{"formula": "LaTh₃Zn₂", "sg": "Fmm2, #42", "case": "neutral zinc vacancy, 24-atom cell", "xc": "r²SCAN+D3(BJ)", "density of states within about 0.4 eV of the Fermi level [states/eV per atom]": 1.081}
{"formula": "SnSi7", "sg": "Cmm2", "case": "neutral Si vacancy (site 3 of 5), 24-atom cell, Sn-rich", "xc": "GGA-PBEsol", "formation energy [eV]": 3.46}
{"formula": "α-Fe", "xc": "MACE-MPA-0 (machine-learned potential)", "volume [Å³ per atom]": 11.9, "experimental value": "volume = 11.84 Å³/atom (diffraction)"}
{"formula": "Ge₄P₂BrCl", "case": "ultrathin sheet", "xc": "GGA-PBEsol", "remark": "doubtful", "electron affinity [eV]": 4.23}
{"formula": "4H-SnSe₂", "case": "ultrathin sheet, 1 layer", "xc": "PBE+D3(BJ)", "computed band gap [eV]": 0.76, "experimental value": "bulk SnSe2 (CdI2 type (C6), P-3m1): band gap = 1.0 eV (indirect)"}
{"formula": "NbMoGe4", "sg": "Pmc21", "xc": "GGA-PBEsol", "formation energy [eV per atom]": -0.30}
{"formula": "GeSb₂Se₂Te₂", "sg": "R3m, #160", "xc": "DFT-LDA", "volume [Å³ per atom]": 26.9}
{"formula": "ThCu₂", "sg": "P6/mmm, #191", "xc": "optB86b-vdW", "remark": "doubtful: it includes the strain energy of another functional's geometry", "formation energy [eV per atom]": -0.20}
{"formula": "Cu₂GaAlO₄", "sg": "Pnnm, #58", "xc": "GGA-PBEsol", "electron effective mass [electron masses]": 0.56}
{"formula": "Ge3Si3N8", "sg": "P-6", "case": "neutral Si-on-N antisite (next to 2 Ge and 1 Si), 28-atom cell", "xc": "r²SCAN", "computed widest gap near the Fermi level [eV]": 2.529, "computed gap between filled and empty levels [eV]": 0.000}
{"formula": "GeSi₂C₂Sn", "sg": "P3m1, #156", "case": "nitrogen on the carbon site (site 4 of 4), 1 in 12", "xc": "r²SCAN", "lattice constant a [Å]": 3.506, "lattice constant c [Å]": 17.58, "mean distance from the doped site to its nearest neighbour [Å]": 1.814, "change in volume per atom [%]": 0.113}
{"formula": "zinc-blende CdS", "sg": "F-43m", "case": "(110) surface, 12.4 Å film", "xc": "GGA-PBEsol", "surface energy [J/m²]": 0.43}
{"formula": "Pb2ZrTiO6", "sg": "I4/m", "xc": "HSE", "computed band gap [eV]": 3.34}
{"formula": "Mo", "sg": "Im-3m", "case": "(111) surface, 6.3 Å film", "xc": "BLYP", "density of states within about 0.2 eV of the Fermi level [states/eV per atom]": 1.178}
{"formula": "In2AlSb3", "sg": "P3m1", "case": "neutral Al interstitial, 24-atom cell, from the pure elements", "xc": "DFT-LDA", "remark": "doubtful: it includes the strain energy of another functional's geometry", "formation energy [eV]": 1.37}
{"formula": "NbSn3S8", "sg": "P-3m1", "case": "sheet, 1 layer", "xc": "PBE+D3(BJ)", "formation energy [eV per atom]": -0.53}
{"formula": "Bi₃Sb₃Se₄Te₅", "sg": "P1, #1", "case": "neutral tellurium-on-selenium antisite (next to 1 Bi and 2 Sb), 30-atom cell", "xc": "PBE+D3", "computed widest gap near the Fermi level [eV]": 0.250, "computed gap between filled and empty levels [eV]": 0.250}
{"formula": "RuNiGe₄(112̄0) surface", "sg": "R3̄m, #166", "case": "4.1 Å film", "xc": "GGA-PBEsol", "surface energy [J/m²]": 1.11}
{"formula": "ordered AlSb₀.₅As₀.₅", "sg": "P4̄m2, #115", "xc": "GGA-PBEsol", "bulk modulus [GPa]": 62}
{"formula": "ordered Sn₀.₃Ge₀.₆Si₀.₁", "sg": "Cm, #8", "case": "neutral lithium at an interstitial site, 30-atom cell", "xc": "GGA-PBE", "largest shift of a host atom [Å]": 0.123}
{"formula": "fcc Au(001) surface", "case": "14.6 Å film", "xc": "GGA-PBE", "density of states within about 0.2 eV of the Fermi level [states/eV per atom]": 0.263}
{"formula": "ordered Cd₀.₆Zn₀.₄S(010) surface", "sg": "Cm, #8", "case": "6.0 Å film", "xc": "GGA-PBEsol", "computed smallest direct gap [eV]": 1.927}
{"formula": "RuCuAl₄(100) surface", "sg": "I422, #97", "case": "11.9 Å film", "xc": "GGA-PBE", "remark": "doubtful: it includes the strain energy of another functional's geometry", "surface energy [J/m²]": 1.65}
{"formula": "VBC(112̄0) surface", "sg": "P6̄m2, #187", "case": "6.9 Å film", "xc": "DFT-LDA", "mean distance to the nearest neighbour [Å]": 1.791, "distance between the film's outermost nuclei [Å]": 5.629, "shortest distance between two atoms [Å]": 1.544}
{"formula": "Bi₂AsSb₃Se₄Te₅", "case": "ultrathin sheet", "xc": "r²SCAN+rVV10", "remark": "doubtful", "ionization energy [eV]": 5.08}
{"formula": "ordered Hg₀.₈Zn₀.₂Se", "sg": "R3m, #160", "xc": "GGA-PBE", "lowest optical phonon at the zone centre (negative if imaginary) [cm⁻¹]": 18.02}
{"formula": "YFe₂B₂(100) surface", "sg": "I4/mmm, #139", "case": "3.6 Å film", "xc": "GGA-PBE", "magnetic moment [μB per atom]": 0.74}
{"formula": "KO3Cl phase II", "sg": "R3m", "xc": "GGA-PBEsol", "volume [Å³ per atom]": 16.5, "experimental value": "KO3Cl (P21/m): volume = 17.05 Å³/atom (diffraction)"}
{"formula": "LuOBiS₂", "sg": "P4/nmm, #129", "case": "ultrathin sheet, 2 layers", "xc": "PBE+D3(BJ)", "cleavage energy [J/m²]": 0.68}
{"formula": "AuSbTe₂(112̄0) surface", "sg": "R3m, #160", "case": "8.3 Å film", "xc": "GGA-PBEsol", "work function [eV]": 4.91}
{"formula": "Si2CGe", "sg": "R3m", "case": "B substituting for C, 1 in 7", "xc": "DFT-LDA", "density of states within about 0.4 eV of the Fermi level [states/eV per atom]": 0.166}
{"formula": "LaYTaNbO₈", "sg": "C2, #5", "xc": "GGA-PBEsol", "hole mass (harmonic mean over directions) [m_e]": 1.832, "energy of mixing from LaYNb2O8 and LaYTa2O8 in the C2 structure [meV/atom]": 0.335}